First-principles data

Within rev-vdW-DF2, PbO (space group #186) is found to have a cell volume per atom of 20 Å3/atom. Experiment gives PbO (P4/nmm) a volume of 19.68 Å³/atom (77 K, diffraction).
Tl<sub>2</sub>Hf<sub>5</sub>N<sub>3</sub> (space group #166) was studied in r2SCAN, where its cell volume per atom equals 16 Å3/atom.
Within r2SCAN, PdPt2Si4 (space group R-3m) (-2.4% biaxial strain in the (0001) plane) is found to have a cell volume per atom of 15 Å3/atom.
Within r2SCAN, HMnOBr (space group Cmc21) is found to have a cell volume per atom of 15 Å3/atom.
cubic HfPbO<sub>3</sub> (space group #221) was studied in PBEsol, where its cell volume per atom equals 14 Å3/atom. In the lab, HfPbO3 (Pbam) shows a volume of 14.12 Å³/atom (diffraction).
Al<sub>4</sub>NiCoIr<sub>2</sub> (space group #99) was studied in HSE06, where its cell volume per atom equals 13 Å3/atom.
Within PBEsol, CoMo<sub>8</sub> (space group #139) is found to have a cell volume per atom of 15 Å3/atom.
Within r²SCAN+D3(BJ), C<sub>6</sub>F<sub>6</sub> (space group #14) is found to have a cell volume per atom of 12 Å3/atom. In the lab, C6F6 (I41/a) shows a volume of 12.62 Å³/atom (125 K, diffraction).
Within Stillinger-Weber (force field), Zn<sub>5</sub>CdS<sub>6</sub> (space group #146) (+1.5% uniaxial strain parallel to [11-20]) is found to have a cell volume per atom of 21 Å3/atom.
Within r²SCAN+rVV10, CdPb<sub>4</sub>Se<sub>2</sub>Te<sub>3</sub> (space group #107) is found to have a cell volume per atom of 31 Å3/atom.
Within rev-vdW-DF2, AlGaS2Se (space group Cmc21) (-0.8% biaxial strain in the (010) plane) is found to have a cell volume per atom of 21 Å3/atom.
Within PET-OMAD-S (machine-learned potential), GaAl<sub>2</sub>P<sub>2</sub>As (space group #107) is found to have a cell volume per atom of 17 Å3/atom.
2H-TaLiS<sub>2</sub> (space group #194) (-1.5% uniaxial strain parallel to [1-100]) was studied in PET-OMAD-S (machine-learned potential), where its cell volume per atom equals 15 Å3/atom.
Within PET-OMat-S (machine-learned potential), full-Heusler AlFeCo<sub>2</sub> is found to have a cell volume per atom of 12 Å3/atom.
Ga<sub>2</sub>AuRh<sub>4</sub>Fe (space group #123) ((001) plane strained biaxially by +3%) was studied in PET-OMat-S (machine-learned potential) (remark: doubtful: it relaxed to a cell whose proportions differ from the given one's by over 8%), where its cell volume per atom equals 15 Å3/atom.
Within HSE06, GaAl<sub>2</sub>Zn<sub>3</sub>Ir<sub>6</sub> (space group #65) is found to have a cell volume per atom of 13 Å3/atom.
AgCuCoSn (space group Pmmm) was studied in PBEsol, where its cell volume per atom equals 14 Å3/atom.
Within PBEsol, FeP (space group #139) is found to have a cell volume per atom of 12 Å3/atom. Measurements on FeP (Pna21) find a volume of 11.65 Å³/atom (diffraction).
BiMgKI<sub>6</sub> (space group #149) was studied in PBEsol, where its cell volume per atom equals 43 Å3/atom.
Within MACE-MPA-0 (machine-learned potential), C15 ZrMo2 (space group Fd-3m) is found to have a cell volume per atom of 18 Å3/atom. Experimentally, it has a volume of 18.20 Å³/atom (diffraction).
Within r2SCAN, AlGa<sub>2</sub>B<sub>2</sub>As<sub>5</sub> (space group #8) ((010) plane strained biaxially by +1%) is found to have a cell volume per atom of 19 Å3/atom.
Hf2TiTe6 (space group C2/m) (-2% biaxial strain in the (100) plane) was studied in rev-vdW-DF2, where its cell volume per atom equals 29 Å3/atom.
Within Stillinger-Weber (force field), Cd<sub>6</sub>S<sub>2</sub>Se<sub>3</sub>Te (space group #6) is found to have a cell volume per atom of 28 Å3/atom.
Within r²SCAN+rVV10, Hg<sub>3</sub>CdTe<sub>4</sub> (space group #121) ((100) plane strained biaxially by +2%) is found to have a cell volume per atom of 35 Å3/atom.